Computed values

- monoclinic XeC2O4F2 in C2/m, biaxially strained by -3% in the (100) plane: HSE06+D3(BJ) theoretical band gap Eg 5.46 eV
- Hf2Ir3Ni3 in Pmmm, +0.75% biaxial strain in the (010) plane: DFT (LDA) theoretical band gap Eg 0.00 eV
- TiSe2 in Pbcn: DFT-HSE06 theoretical band gap Eg 0.54 eV [experiment: TiSe2 (1T, normal state (1x1x1), P-3m1): band gap 0.08 eV (300 K, ARPES)]
- Ge4Zn2O4Br3Cl in P1, at 8 GPa: DFT-HSE06 theoretical band gap Eg 2.76 eV